Calculated properties

Al2ZrO5 (#63) was studied in MACE-MPA-0 (machine-learned potential), where its atomic volume equals 12 A^3/atom.
Within DFT-PBEsol, Au3InSb2 (#63) is found to have an atomic volume of 23 A^3/atom.
Within DFT-PBEsol, Ba2AgCu (#160) is found to have an atomic volume of 37 A^3/atom.
In experiments on LiCN (Pnma), the volume is 17.69 Å³/atom (diffraction). Within DFT-PBEsol, LiCN (#62) is found to have an atomic volume of 18 A^3/atom.
TiNbO4 (Pmma) was studied in DFT-PBEsol (remark: doubtful), where its atomic volume equals 18 A^3/atom.
CaZnSi (#194) was studied in DFT-PBEsol, where its atomic volume equals 20 A^3/atom.
Within DFT-HSE06, BaCaCdAsBi (#36) is found to have an atomic volume of 32 A^3/atom.
Cu2SiS2Se (#44) was studied in PET-MAD-S 1.6 (machine-learned potential), where its atomic volume equals 19 A^3/atom.
Measurements on HfSi (Pnma) find a volume of 16.97 Å³/atom (diffraction). HfSi (#225) was studied in DFT-PBEsol, where its atomic volume equals 19 A^3/atom.
Ti3SiGe5 (#5) was studied in DFT-PBEsol, where its atomic volume equals 15 A^3/atom.
PdAuAl4 (#123) was studied in DFT-r2SCAN, where its atomic volume equals 18 A^3/atom.
Ir4Ag3 (Fmmm) was studied in DFT-r2SCAN, where its atomic volume equals 16 A^3/atom.